First-principles data

NiCu$_3$ [P4/mmm] / DFT-r2SCAN / density of electronic states g(E) within roughly 0.2 eV on either side of the Fermi level: 0.514 states/eV per atom / average v$_F$: 5.443 10⁵ m/s / unscreened plasma energy averaged over polarisation directions: 6.575 eV / ħω_p,ab: 6.608 eV / bare c-axis plasma frequency ω$_p$,c: 6.508 eV / direction-averaged ρλ: 7.108 10⁻¹⁶ Ω m²
tetragonal LaC2 [I4/mmm], +2.4% biaxial strain in the (001) plane, other dimensions held / DFT-r2SCAN / density of electronic states g(E) within roughly 0.2 eV on either side of the Fermi level: 0.345 states/eV per atom / average v$_F$: 7.259 10⁵ m/s / unscreened plasma energy averaged over polarisation directions: 5.523 eV / ħω_p,ab: 4.977 eV / bare c-axis plasma frequency ω$_p$,c: 6.479 eV / direction-averaged ρλ: 13.27 10⁻¹⁶ Ω m²
zinc(II) selenide [Fm$\bar{3}$m] / optB88-vdW (remark: doubtful) / density of electronic states g(E) within roughly 0.2 eV on either side of the Fermi level: 0.241 states/eV per atom
WNb [Pm$\bar{3}$m], on the lattice of WMo / DFT-PBEsol / density of electronic states g(E) within roughly 0.2 eV on either side of the Fermi level: 0.506 states/eV per atom / average v$_F$: 9.376 10⁵ m/s / unscreened plasma energy averaged over polarisation directions: 8.947 eV / direction-averaged ρλ: 6.217 10⁻¹⁶ Ω m²
alpha-titanium, -3.6% biaxial strain in the (0001) plane, other dimensions held / DFT-PBEsol / density of electronic states g(E) within roughly 0.2 eV on either side of the Fermi level: 1.018 states/eV per atom / unscreened plasma energy averaged over polarisation directions: 4.023 eV / ħω_p,ab: 3.871 eV / bare c-axis plasma frequency ω$_p$,c: 4.311 eV / direction-averaged ρλ: 11.07 10⁻¹⁶ Ω m² / resistivity–mean free path product in the basal plane: 12.84 10⁻¹⁶ Ω m² [experimental value: unstrained Ti (P63/mmc): plasma energy 2.52 eV (Drude fit by eye to infrared optical constants)]
bcc niobium metal, -3% uniaxial strain along [110], other dimensions held / TPSS / density of electronic states g(E) within roughly 0.2 eV on either side of the Fermi level: 1.466 states/eV per atom / average v$_F$: 5.732 10⁵ m/s
fluorite-type AuGa$_2$, +1.5% uniaxial strain along [001] / DFT-PBEsol / density of electronic states g(E) within roughly 0.2 eV on either side of the Fermi level: 0.310 states/eV per atom / average v$_F$: 11.10 10⁵ m/s / unscreened plasma energy averaged over polarisation directions: 7.639 eV / ħω_p,ab: 7.556 eV / bare c-axis plasma frequency ω$_p$,c: 7.803 eV / direction-averaged ρλ: 10.20 10⁻¹⁶ Ω m²
ZrCl2 [Fm-3m] / PW91 / density of electronic states g(E) within roughly 0.2 eV on either side of the Fermi level: 1.865 states/eV per atom / average v$_F$: 1.428 10⁵ m/s
RhCuAl [F$\bar{4}$3m], on the lattice of AgCuAl / WC / density of electronic states g(E) within roughly 0.2 eV on either side of the Fermi level: 0.526 states/eV per atom / average v$_F$: 5.163 10⁵ m/s
ZrTa$_2$C$_3$ [P$\bar{3}$m1] / DFT-PBEsol / density of electronic states g(E) within roughly 0.2 eV on either side of the Fermi level: 0.288 states/eV per atom
NbMoN$_2$ [Imm2], on the lattice of WMoN2 / DFT-PBE / density of electronic states g(E) within roughly 0.2 eV on either side of the Fermi level: 0.361 states/eV per atom / average v$_F$: 5.111 10⁵ m/s
Hf$_2$ZrC$_2$N [I4mm] / DFT-PBEsol / density of electronic states g(E) within roughly 0.2 eV on either side of the Fermi level: 0.204 states/eV per atom / modulus of rigidity (Hill average): 199.3 GPa / VRH-averaged elastic modulus E: 476.6 GPa / C$_{11}$: 514.9 GPa / C$_{12}$: 159.2 GPa / C$_{13}$: 107.9 GPa